{"formula": "Hf2SnGeO8", "sg": "P2/m", "xc": "hybrid DFT (HSE06)", "computed widest gap in the density of states around EF [eV]": 3.747, "computed occupied-unoccupied gap [eV]": 3.747}
{"formula": "intermetallic TaCo4Ag", "sg": "F-43m", "case": "Cu_{Ag}, 1/4 substitution", "xc": "PET-OMat-S (machine-learned potential)", "substitution energy E_sub [eV]": -0.42}
{"formula": "Ti7VSi8 (titanium vanadium silicide)", "sg": "Pmmm", "case": "Hf_{Ti} (site 5 of 5), 14.3% Hf-doped", "xc": "DFT-PBEsol", "density of states N(E) averaged over approximately EF ± 0.4 eV [states/eV per atom]": 0.606}
{"formula": "intermetallic Nb2Co3Sn", "sg": "P6_3/mmc", "xc": "MACE-MPA-0 (machine-learned potential)", "atomic volume [A^3/atom]": 14.5}
{"formula": "HfVO4", "sg": "C2/m", "xc": "DFT (r2SCAN)", "atomic volume [A^3/atom]": 13.0}
{"formula": "AlInB8P6Sb4", "sg": "Pm", "xc": "hybrid DFT (HSE06)", "remark": "doubtful: it includes the strain energy of another functional's geometry", "alloy formation enthalpy from the R3m parent compounds InB4P3Sb2 and AlB4P3Sb2 [meV per atom]": -2.727}
{"formula": "intermetallic Mn4FePtNi4(110)", "sg": "P4/m", "case": "thickness t = 4.7 Å", "xc": "PET-OMat-S (machine-learned potential)", "specific surface energy [J/m^2]": 1.97}
{"formula": "Ba3UAgS6 (barium uranium silver sulfide)", "sg": "R-3c", "case": "Cd_{Ag}, 1/4 substitution", "xc": "DFT-PBEsol", "lattice parameter a [angstrom]": 12.12, "lattice constant c [angstrom]": 13.68, "mean distance between the dopant and its 6 nearest neighbours [angstrom]": 2.789, "change in cell volume per atom [%]": 0.267}
{"formula": "intermetallic Ni2CuAl2(11-20)", "sg": "R3m", "case": "thickness t = 5.3 Å", "xc": "HSE03", "remark": "doubtful: it includes the strain energy of another functional's geometry", "specific surface energy [J/m^2]": 1.59}
{"formula": "intermetallic WPd12", "sg": "Im-3", "case": "v_{Pd}^0, 26-atom cell, W-rich growth conditions", "xc": "DFT (r2SCAN)", "formation enthalpy [eV]": 1.37}
{"formula": "Nb4TaIr11", "sg": "P4/mmm", "case": "middle pair", "xc": "r2SCAN+SOC", "remark": "doubtful: it includes the strain energy of another functional's geometry", "energy change ΔE on forming the pair from isolated defects [eV]": -0.287}
{"formula": "SrN6", "sg": "Fddd", "case": "neutral O interstitial, 56-atom cell, N-rich", "xc": "rVV10", "remark": "doubtful: it includes the strain energy of another functional's geometry", "formation enthalpy [eV]": 0.73}
{"formula": "MoRu3Al2", "sg": "P4/mmm", "case": "(110) surface, 8.4 Å film", "xc": "DFT (r2SCAN)", "specific surface energy [J/m^2]": 2.55}
{"formula": "intermetallic YRhPdZn(110)", "sg": "F-43m", "case": "thickness t = 11.4 Å", "xc": "SevenNet-l3i5 (machine-learned potential)", "specific surface energy [J/m^2]": 0.72}
{"formula": "intermetallic Fe8Sn(001)", "sg": "I4/mmm", "case": "thickness t = 3.6 Å", "xc": "PBEsol+DMFT", "largest paramagnetic-state d-shell local moment at long times [μB]": 2.411, "max. d-shell μ_inst [μB]": 2.684}
{"formula": "SrPdAu4", "sg": "P-6m2", "case": "Ba substituting for Sr, 1 in 6", "xc": "SG4", "density of states N(E) averaged over approximately EF ± 0.4 eV [states/eV per atom]": 0.260}
{"formula": "Zr2PdNiGe4 (zirconium palladium nickel germanide)", "sg": "Pm", "xc": "HSEsol", "density of states N(E) averaged over approximately EF ± 0.4 eV [states/eV per atom]": 0.254}
{"formula": "Ta3Nb2Au", "sg": "P4/mmm", "case": "(101) surface, 12.6 Å film", "xc": "PET-OMAD-S (machine-learned potential)", "specific surface energy [J/m^2]": 2.53}
{"formula": "intermetallic Rh5NiAl4", "sg": "P4/mmm", "case": "v_{Al}^0 (8-fold site), supercell of 40 atoms", "xc": "PBEsol+DMFT", "largest paramagnetic-state d-shell local moment at long times [μB]": 0.661, "max. d-shell μ_inst [μB]": 1.176}
{"formula": "LuB12", "sg": "Fm-3m", "xc": "DFT (r2SCAN)", "density of states N(E) averaged over approximately EF ± 0.4 eV [states/eV per atom]": 0.071}
{"formula": "ZrS3 (zirconium sulfide)", "sg": "P2_1/m", "case": "Fe_{S} (site 1 of 3), 8.33% Fe-doped", "xc": "PBEsol+DMFT", "largest paramagnetic-state d-shell local moment at long times [μB]": 2.295, "max. d-shell μ_inst [μB]": 2.570}
{"formula": "SrSeO3", "sg": "P21/m", "xc": "DFT (r2SCAN)", "atomic volume [A^3/atom]": 15.4, "measured": "volume = 15.29 Å³/atom (295 K, diffraction)"}
{"formula": "MgCd3Pt6Si2 (magnesium cadmium platinum silicide)", "sg": "R3m", "xc": "DFT-PBEsol", "atomic volume [A^3/atom]": 16.3}
{"formula": "RhTe6Br3", "sg": "R-3c", "case": "I substituting for Br, 1 in 12", "xc": "HSE06+D3(BJ)", "computed widest gap in the density of states around EF [eV]": 1.681, "computed occupied-unoccupied gap [eV]": 1.681}
{"formula": "Au8AgZn6", "sg": "R-3", "xc": "hybrid DFT (HSE06)", "computed band gap [eV]": 0.00}
{"formula": "Ag2HgBr4", "sg": "I-42m", "case": "Se substituting for Br, 1 in 20", "xc": "r2SCAN+D4", "net μ_spin per cell [μB]": 1, "highest spin moment of any atom [μB]": 0.377}
{"formula": "MnPt7Ge2", "sg": "I4/mmm", "case": "(100) surface, 3.9 Å film", "xc": "DFT (r2SCAN)", "remark": "doubtful", "density of states N(E) averaged over approximately EF ± 0.2 eV [states/eV per atom]": 0.458}
{"formula": "LaCu2P2 (lanthanum copper phosphide)", "case": "(10-11) film, about 12 Å thick, orientation given in the ordered crystal's axes, with gadolinium in place of the outermost lanthanum", "xc": "DFT-PBEsol", "workfunction [eV]": 4.41}
{"formula": "ZrTeSe4", "sg": "C2/m", "case": "sheet, 1 monolayer", "xc": "r2SCAN+D3(BJ)", "electron band mass [m_0]": 0.19}
{"formula": "SnPtS4 (tin platinum sulfide)", "sg": "P-3m1", "case": "Sn_{i}^0, supercell of 36 atoms", "xc": "HSE06+D3(BJ)", "computed widest gap in the density of states around EF [eV]": 0.216, "computed occupied-unoccupied gap [eV]": 0.000}
{"formula": "K2Li4LuScSb4", "sg": "C2/m", "xc": "DFT-PBEsol", "directional harmonic mean hole mass ⟨1/mh*⟩⁻¹ [m_0]": 0.332, "polycrystalline shear modulus in the Voigt-Reuss-Hill approximation [GPa]": 21.14, "VRH Young's modulus [GPa]": 50.86, "largest normal-mode wavenumber at the simulation cell's Brillouin-zone center [cm⁻¹]": 440.3, "alloy formation enthalpy from the P-3m1 parent compounds KLi2LuSb2 and KLi2ScSb2 [meV per atom]": 2.068, "ν (Hill average)": 0.203}
{"formula": "CoNiGe (cobalt nickel germanide)", "sg": "P-62m", "case": "(10-10)-oriented surface, thickness t = 11.4 Å", "xc": "hybrid DFT (HSE06)", "net magnetic moment μ [μB per atom]": 0.55}